DFT results

GFN1-xTB (tight binding) run on SiSn in F-43m finished: volume = 27.4 Å³/atom
rev-vdW-DF2 run on W4S3Te5 in Pm finished: volume = 23.9 Å³/atom
DFT-PBE run on NbO4Os in Cmmm, -1% uniaxial deformation along [100] finished: volume = 11.4 Å³/atom
SevenNet-l3i5 (machine-learned potential) run on BiGa2LaO6 in P4/mmm, under 2.5 GPa pressure finished: volume = 11.8 Å³/atom
SevenNet-l3i5 (machine-learned potential) run on FeMgO3 in R-3 finished: volume = 10.4 Å³/atom
DFT-PBE run on CoGe5Y in P4/mmm finished: volume = 18.1 Å³/atom
TPSS run on T-lanthanum cuprate in I4/mmm, biaxial ε∥ = +3%, (001) plane finished: volume = 14.0 Å³/atom [experimental value: unstrained La2CuO4 (Cmce): volume 13.58 Å³/atom (diffraction)]
DFT-r2SCAN run on Al3Ga2PSb4 in R3m, biaxial ε∥ = -1%, (0001) plane finished: volume = 26.9 Å³/atom
vdW-DF-cx run on O5SnW in I4mm finished: volume = 19.0 Å³/atom
PBE+D3(BJ) run on AlB7N8 in Imm2 finished: volume = 9.5 Å³/atom
DFT-r2SCAN run on Cr2FeSe4 in C2/m, biaxial ε∥ = -3%, (010) plane finished: volume = 15.4 Å³/atom
DFT-r2SCAN run on HfS8Zr3 in Amm2 finished: volume = 20.7 Å³/atom